First-principles data

In the lab, In0.25Ga0.75As (alloy, F-43m) shows a band gap of 1.18 eV (film, strained on GaAs, optical measurement). At the HSE06 level, luzonite-type InGa3As4 shows a calculated band gap of 0.92 eV.

At the G0W0 with spin-orbit coupling level, monoclinic Sr8BiSb3Se2 in C2 shows a calculated band gap of 1.84 eV.

According to r2SCAN+U, tetragonal CdZnMn2O4 in I-4 has a calculated band gap of 0.51 eV.

According to r2SCAN+D4, rhombohedral Y4ZrN3Cl4 in R-3m has a calculated band gap of 0.00 eV.

At the HSE06 with spin-orbit coupling level, orthorhombic Rb2PtAs2 in Cmcm shows a calculated band gap of 1.15 eV.

According to r2SCANh, tetragonal SrMg2Ga2N4 in P4/m has a calculated band gap of 2.89 eV.

Measurements on In2Se3 (R-3m) find a band gap of 1.42 eV (β, single crystal, extrapolated to 0 K, assuming intrinsic conduction, electrical conductivity). At the HSE06 level, β-In2Se3 in R-3m shows a calculated band gap of 0.59 eV.

According to HSE06, triclinic NaMoO3 in P-1 has a calculated band gap of 1.85 eV.

According to r2SCAN, orthorhombic C10H2F3 in Amm2 has a calculated band gap of 0.00 eV.

According to HSE06+D3, tetragonal AgAl2P5 in I-42m has a calculated band gap of 1.53 eV.

According to HSE06, tetragonal Zn2SnGeN4 in I-42m has a calculated band gap of 1.78 eV.

In the lab, Zn3N2 (cubic anti-bixbyite, Ia-3) shows an optical gap of 1.32 eV (film, optical transmittance and reflectance). According to HSE06, Zn3N2 in R-3c has a calculated band gap of 0.93 eV.

At the r2SCAN+rVV10 level, monoclinic Sc4Se3S2 in C2/m shows a calculated band gap of 0.00 eV.

At the HSE06 level, cubic Mg4V6N12Te in I-43m shows a calculated band gap of 2.21 eV.

According to HSE06, monoclinic Sr2Ru3O8 in C2/m has a calculated band gap of 1.90 eV.

At the r2SCAN+rVV10 level, triclinic PbSe4 in P1 shows a calculated band gap of 1.23 eV.